DFT results

r2SCAN+rVV10 predicts that tetragonal BeGa$_2$Se$_4$ [No. 82] has a K$_0$ of 54 GPa.

As measured, CaTe (Fm-3m) has a bulk modulus of 41.8 GPa (high-pressure X-ray diffraction). r2SCAN predicts that B1 calcium monotelluride has a K$_0$ of 40 GPa.

r2SCAN predicts that Ti2O2N [Immm] has a K$_0$ of 237 GPa.

When Ni3P (schreibersite, I-4) is measured, the bulk modulus is 195 GPa (298 K, isothermal, 3rd-order Birch-Murnaghan fit, powder and single-crystal data combined, synchrotron XRD compression). r2SCAN predicts that trigonal trinickel phosphide [No. 165] has a K$_0$ of 224 GPa.

r2SCAN+rVV10 predicts that Li2SrSiTe4 [I-42m] has a K$_0$ of 30 GPa.

r2SCAN gives tetragonal AsIrK [No. 129] a K$_0$ of 25 GPa.

r2SCAN+U predicts that triclinic CaCo$_6$O$_{12}$ [No. 2] has a K$_0$ of 83 GPa.

r2SCAN+rVV10 gives tetragonal Li$_2$Se$_4$W [No. 82] a K$_0$ of 21 GPa.